Compound; Symmetry; Case; Theory; Remark; Result; experiment
TiPt2S2Se4; -; sheet, +1% uniaxial strain along a shortest lattice vector; r2SCAN meta-GGA; -; "lattice constant a 3.642 Å; lattice constant b 18.22 Å; mean distance to the nearest neighbour 2.443 Å; height between the outermost atoms 3.121 Å; shortest distance from Se to its first shell of neighbours 2.471 Å; longest distance from Se to its first shell of neighbours 2.651 Å"; -
orthorhombic SiWO5; Pmma; -; CHGNet 0.3.0 (machine-learned potential); -; lowest optical phonon at the zone centre (negative if imaginary) -129.6 cm⁻¹; -
C54 TiSi2; Fddd; +1.2% biaxial strain in the (001) plane; PET-OMAD-S (machine-learned potential); -; volume 14.1 Å³ per atom; unstrained TiSi2 (Fddd): volume = 14.14 Å³/atom (diffraction)
As; -; sheet; PBE+D3; -; ionization energy 3.99 eV; -
zinc-blende GaN; F-43m; biaxially strained by +1.6% in the (001) plane; DFT (PBEsol); -; "density 6.033 g/cm³; mean distance to the nearest neighbour 1.957 Å; shortest distance from Ga to its first shell of neighbours 1.957 Å; longest distance from Ga to its first shell of neighbours 1.957 Å; strain normal to the (001) plane -1.777 %"; unstrained GaN (zincblende, F-43m): density = 6.095 g/cm³
tetragonal MnP4; I4/mmm; starting from the Immm structure; PET-OMat-S (machine-learned potential); not the ground state; energy relative to the I4/mmm structure 0.00 meV/atom; -
alpha-Ca; -; -3% [001] uniaxial strain; SevenNet-0 (machine-learned potential); -; volume 41.9 Å³ per atom; unstrained Ca (Fm-3m): volume = 43.34 Å³/atom (diffraction)
Sn3S4Se2; -; ultrathin sheet; HSE06 hybrid DFT; -; calculated band gap 1.78 eV; -
marcasite-type RuP2; Pnnm; -; DFT (PBEsol); -; elastic Debye temperature 655.9 K; -
rhombohedral ScGa2AlO6; R3; ordered R3 structure with 23% unlike-atom pairs; SevenNet-l3i5 (machine-learned potential); -; formation energy -2.51 eV per atom; -
SnSi2; Fm-3m; -; DFT-LDA; -; "density of states within about 0.2 eV of the Fermi level 0.584 states/eV per atom; mean Fermi velocity 11.02 10⁵ m/s"; -
Ni4FeRu3; R-3m; at 5 GPa; DFT (PBEsol); -; magnetic moment 0.54 μB per atom; -
MgMnO2; R3m; -; DFT (PBE); -; "density 3.557 g/cm³; mean distance to the nearest neighbour 2.019 Å; lattice constant a 3.315 Å; lattice constant c 32.74 Å; mean distance from the Mn site to its 4 nearest neighbours 2.063 Å"; -
tetragonal ordered Cs0.5Na0.5PbBr3; P4/mmm; -; DFT (PBEsol); -; "density 4.333 g/cm³; mean distance to the nearest neighbour 3.157 Å; lattice constant a 5.857 Å; lattice constant c 11.72 Å; mean distance from the Br site to its 2 nearest neighbours 2.932 Å"; -
MoPt2-type VPt2; Immm; +2.4% biaxial strain in the (100) plane, other dimensions held; PET-OMat-S (machine-learned potential); -; "energy relative to the unstrained cell 26.93 meV/atom; mean in-plane stress, positive in tension 11.60 GPa"; -
tetragonal CaLi2Si2; I4/mmm; 6 GPa; r2SCAN meta-GGA; -; density of states within about 0.2 eV of the Fermi level 0.252 states/eV per atom; -
rhombohedral Fe2Co4InPb; R-3m; -; DFT (PBE); doubtful; "density of states within about 0.2 eV of the Fermi level 0.310 states/eV per atom; spin polarisation near the Fermi level 23.18 %"; -
tetragonal KLaTi2O6; P4/mmm; -; r2SCAN meta-GGA; -; volume 11.9 Å³ per atom; -
Nowotny–Juza LiZnP; -; +0.75% [110] uniaxial strain; DFT (PBE); -; volume 16.0 Å³ per atom; unstrained LiZnP (F-43m): volume = 16.08 Å³/atom (diffraction)
ReBiO4; Cmcm; -; DFT-LDA; doubtful; "lattice constant a 3.831 Å; lattice constant b 14.96 Å; mean distance to the nearest neighbour 1.987 Å"; a = 3.839, b = 14.914, c = 5.534 Å (diffraction, on the paper's own axes)
rhombohedral LiCu3O2; R-3m; -; PBE+D3(BJ); -; hole mass (harmonic mean over directions) 0.502 m_e; -
Rb2VPAs; Immm; -; DFT (PBE); doubtful: it includes the strain energy of another functional's geometry; formation energy -0.11 eV per atom; -
beta-Ag2Te; P21/c; -; DFT (PBEsol); -; volume 22.1 Å³ per atom; volume = 22.61 Å³/atom (diffraction)
tetragonal Ti2HgC2; P4mm; -; MACE-MPA-0 (machine-learned potential); -; formation energy 0.07 eV per atom; -
orthorhombic Pd3Nb2S8; Pbam; biaxially strained by -2.25% in the (001) plane; DFT (PBE); -; "energy relative to the unstrained cell 3.207 meV/atom; mean in-plane stress, positive in tension -1.124 GPa"; -
monoclinic ordered In0.5Ga1.5O3; Cm; biaxially strained by +1.2% in the (100) plane; vdW-DF-C09; -; electron effective mass 0.16 electron masses; -
orthorhombic YMnNi2Pb2; Amm2; -; DFT (PBE); -; volume 19.5 Å³ per atom; -
tetragonal LaSi2TaO8; I-4m2; -; DFT (PBEsol); -; formation energy -2.87 eV per atom; -
AlSb; F-43m; -0.8% uniaxial strain along [110]; PBE0; -; calculated band gap 2.39 eV; unstrained AlSb (zincblende, F-43m): band gap = 1.6 eV (0 K)
GeSb2Se2Te2; -; ultrathin sheet, uniaxially strained by +1.5% along a shortest lattice vector, transverse dimensions unchanged; r2SCAN+SOC; doubtful; electron affinity 5.88 eV; -
ZrTi3O8; C222; -1% uniaxial strain along [001]; vdW-DF-cx; -; calculated smallest direct gap 2.256 eV; -
orthorhombic BaCuF4; Cmc21; -; DFT (PBEsol); -; "lattice constant a 4.346 Å; lattice constant b 13.95 Å; lattice constant c 5.579 Å; density 5.437 g/cm³; mean distance to the nearest neighbour 2.089 Å"; a = 4.476, b = 13.972, c = 5.551 Å (on the paper's own axes)